First-principles data

1. rhombohedral Ca₂AgO₆I (No. 146), uniaxial [11̄00] strain of +3%: hybrid DFT (HSE06) calculated E_g 2.8 eV
2. monoclinic ZnN₆ (No. 5), (001) biaxial strain, ε = -2.4%: DFT-PBEsol calculated E_g 3.3 eV
3. Nb2O5 (C2/m), +3% uniaxial strain along [001]: MS-B86bl (remark: doubtful: it relaxed to a cell whose proportions differ from the given one's by over 8%) calculated E_g 2.9 eV [measured: unstrained Nb2O5 (amorphous): band gap = 3.4 eV]
4. trigonal K₄SeSO₆ (No. 156): MS0 calculated E_g 4.9 eV
5. hexagonal vanadium(II) selenide (No. 194), (0001) biaxial strain, ε = -0.8%: LDA+SOC (remark: not the ground state) calculated E_g 0.0 eV
6. rhombohedral AgAl₄ (No. 166), keeping the CoAl₄ lattice: r2SCAN+rVV10 calculated E_g 0.0 eV
7. cubic Li₉NTe₃ (No. 221): DSH calculated E_g 3.2 eV
8. monoclinic AgTaNb₂W₄ (No. 12): rev-vdW-DF2 calculated E_g 0.0 eV
9. hexagonal GST147, uniaxial [112̄0] strain of +0.75%: r2SCAN+rVV10 calculated E_g 0.3 eV [measured: GeSb4Te7 (amorphous): optical gap = 0.5 eV (film, optical transmission)]
10. KInCl3 (R3), +1% biaxial strain in the (0001) plane: evGW0@r2SCAN calculated E_g 4.6 eV
11. tetragonal PbHg₂ZnS₄ (No. 121), keeping the CdHg₂ZnS₄ lattice: DFT (r2SCAN) calculated E_g 0.9 eV
12. rhombohedral Li₄BaAs₂ (No. 166): hybrid DFT (HSE06) calculated E_g 1.2 eV
13. TlHfS2Cl (P21/m), +3% uniaxial strain along [010]: evGW@r2SCAN calculated E_g 3.0 eV
14. tetragonal Hf₂NbGe (No. 123): hybrid DFT (HSE06) calculated E_g 0.0 eV
15. BaCa3S4 (Cmmm): DFT-PBEsol calculated E_g 2.0 eV
16. trigonal Rb₂La₂SSe₃ (No. 156): evGW0@r2SCAN calculated E_g 3.7 eV
17. trigonal HfMoS₃Te (No. 156), (0001) biaxial strain, ε = -0.8%: hybrid DFT (HSE06) calculated E_g 0.0 eV
18. delafossite ScCuO₂ (No. 166), uniaxial [0001] strain of -2.4%: hybrid DFT (HSE06) calculated E_g 3.6 eV [measured: unstrained ScCuO2 (3-layer polytype, R-3m): optical gap = 3.88 eV (powder, UV-vis absorption spectra)]
19. hexagonal V₅WN₆ (No. 189): hybrid DFT (HSE06) calculated E_g 0.0 eV
20. Al3B2As5 (R3m), +2.4% biaxial strain in the (10-10) plane: hybrid DFT (HSE06) calculated E_g 1.1 eV
21. tetragonal Cs₅HBr₄ (No. 87): hybrid DFT (HSE06) calculated E_g 4.0 eV
22. cubic ZrFeIrIn (No. 216): SOGGA calculated E_g 0.0 eV
23. La2AlZn (Cmmm): hybrid DFT (HSE06) calculated E_g 0.0 eV
24. In2GaAlAs4 (I-4): DFT (r2SCAN) calculated E_g 0.9 eV
25. monoclinic Cu₂HgIn₂Se₅ (No. 8): hybrid DFT (HSE06) calculated E_g 0.4 eV
26. Ga3B4As7 (R3m): DSH calculated E_g 0.9 eV
27. CaVO3 (R-3c): HSE12 (remark: doubtful: a missing or small moment may come from starting with too little spin, or none) calculated E_g 0.0 eV
28. Hf4PtCu (P4/mmm): BLYP calculated E_g 0.0 eV
29. CsInCl2 (R-3m): hybrid DFT (HSE06) calculated E_g 3.6 eV
30. rhombohedral RbInO₂ (No. 166): hybrid DFT (HSE06) calculated E_g 3.6 eV
31. hexagonal NbNi₆Si (No. 187), keeping the NbNi₆Ga lattice: hybrid DFT (HSE06) calculated E_g 0.0 eV
32. triclinic MgIn₂Se₂Te₂ (No. 1): hybrid DFT (HSE06) calculated E_g 1.9 eV